Calculated properties

Within DFT-LDA, SnSi₄C₅ (I4̄m2) (+1.5% biaxial strain in the (100) plane) is found to have a conduction-band effective mass of 0.30 m0.
Within DFT-LDA, Ge₃Sb₂Se₃Te₃ (C2/m) is found to have a volume per atom of 26.1 Å^3/atom.
In experiments on unstrained BaF2 (cubic fluorite, Fm-3m), the band gap is 11.0 eV. BaF₂ (barium difluoride) (Fm3̄m) (on the lattice of SrF2) was studied in TASK, where its theoretical E_g equals 9.90 eV.
Within GGA-PBEsol, Pd₃Co₃Si₂Ge (Pm) (+4.5% shear strain between [001] and [010]) is found to have a mean nearest-neighbour distance of 2.299 Å, a minimum first-shell distance around Si of 2.200 Å and a d_max from Si to its first coordination shell of 2.781 Å.
Co₂CuAl (P6̄m2) was studied in EAM (force field), where its volume per atom equals 12.4 Å^3/atom.
Within r²SCAN, K₃Cu₃As₂ (R3̄m) (-1.5% biaxial strain in the (0001) plane) is found to have a conduction-band effective mass of 0.35 m0.
A sheet of TaSnS4 (on the lattice of TaSnSe4) was studied in DFT-LDA, where its workfunction equals 5.99 eV.
Sc₂TiBiO₆ (R3) was studied in MACE-MPA-0 (machine-learned potential), where its bulk modulus B_0 equals 137 GPa.
Zr2SSe3 (P3m1) was studied in GFN1-xTB (tight binding) (remark: doubtful: it relaxed to a cell whose proportions differ from the given one's by over 8%), where its volume per atom equals 23.7 Å^3/atom.
SrHgPBr (Pmm2) was studied in r2SCAN+D3(BJ), where its theoretical E_g equals 0.66 eV.
TaNbN₂ (P6̄m2) was studied in WC, where its formation energy from the elements equals -1.55 eV atom⁻¹.
LuZn₄FeO₇ (P6₃/mmc) was studied in r²SCAN, where its maximum local spin moment equals 4.140 Bohr magnetons.
An isolated sheet of HfO₂ (hafnium dioxide) was studied in HSE, where its theoretical minimum direct band gap equals 6.881 eV.
Na₂H₂OS (Pm) was studied in HSE06@PBE, where its theoretical E_g equals 3.99 eV.
GeTiO₃ (R3̄) (-1% biaxial strain in the (0001) plane) was studied in vdW-DF2, where its conduction-band effective mass equals 1.56 m0.
Within GGA-PBE, GeSiO₄ (Cm) (Cm order with 25% unlike pairs) is found to have a configurational energy relative to the ordered Cm structure containing 75% unlike pairs of -0.421 meV per atom.
Cu₃AsSe₃S (R3m) was studied in DFT-LDA, where its mean density of states in a window of roughly ±0.2 eV centred on E_F equals 0.621 states/eV per atom.
Th2ZnN3 (Immm) was studied in r²SCAN, where its volume per atom equals 14.9 Å^3/atom.
Within Tersoff (force field), GeSi₅ (I4̄m2) (-2.25% biaxial strain in the (001) plane) is found to have a minimum optical phonon frequency ω_min at the Γ point (imaginary modes negative) of 168.3 cm-1.
Within r²SCAN, a sheet of TiSe2 (+1.5% biaxial strain in its plane) is found to have a mean density of states in a window of roughly ±0.2 eV centred on E_F of 0.128 states/eV per atom, a total energy per atom referenced to zero strain of 3.474 meV per atom and an average in-plane stress σ_2D (+ tensile, − compressive) of 1.227 N/m.
TiTaVSi6 (P2) was studied in PET-OMat-S (machine-learned potential), where its volume per atom equals 13.9 Å^3/atom.
Measurements on unstrained SnCu (P63/mmc) find a volume of 19.33 Å³/atom (diffraction). Within PET-MAD-S 1.6 (machine-learned potential), NiAs-type SnCu (P63/mmc) (-0.5% uniaxial strain along [0001]) is found to have a volume per atom of 18.6 Å^3/atom.
Mg₂Cu₃Zn (R3̄m) was studied in MACE-MPA-0 (machine-learned potential), where its bulk modulus B_0 equals 81 GPa.
Sn₅O₆ (P2₁/c) (+3.6% uniaxial strain along [001]) was studied in vdW-DF-cx (remark: doubtful), where its harmonic average of the effective mass of holes over crystal directions equals 0.757 m0.
MnFe₂Ni₉ (Cmmm) (-0.8% biaxial strain in the (001) plane) was studied in BLYP, where its magnetic moment equals 1.21 μB per atom.
IrCo₂Ag (P4/mmm) was studied in vdW-DF-cx, where its theoretical E_g equals 0.00 eV.
Within r²SCAN, AgScO₂ (P4/mmm) (remark: doubtful: it includes the strain energy of another functional's geometry) is found to have a formation energy from the elements of -1.81 eV atom⁻¹.
Within GGA-PBE, Al5PAs4 (I-4) (-1.5% biaxial strain in the (001) plane) is found to have a total energy per atom referenced to zero strain of 3.748 meV per atom and a half-trace of the in-plane stress tensor (compression negative) of -1.768 GPa.
Al2PdAu (Fm-3m) was studied in r2SCAN+rVV10, where its mean density of states in a window of roughly ±0.2 eV centred on E_F equals 0.196 states/eV per atom, its mean magnitude of the group velocity on the Fermi surface equals 13.18 10⁵ m/s, its Voigt–Reuss–Hill shear modulus equals 42.04 GPa, its modulus of elasticity (Hill average) equals 116.2 GPa, its c11 equals 186.9 GPa and its c12 equals 153.2 GPa.
Within GGA-PBEsol, HfTa₂Nb₂C₅ (R3̄m) (-1.5% biaxial strain in the (0001) plane) is found to have a theoretical E_g of 0.00 eV.
An isolated sheet of GeSe (germanium monoselenide) (+0.8% biaxial strain in its plane) was studied in HSE06@PBE, where its theoretical E_g equals 1.33 eV.
Within GGA-PBE, La₃ScO₆ (P3m1) is found to have a formation energy from the elements of -3.37 eV atom⁻¹.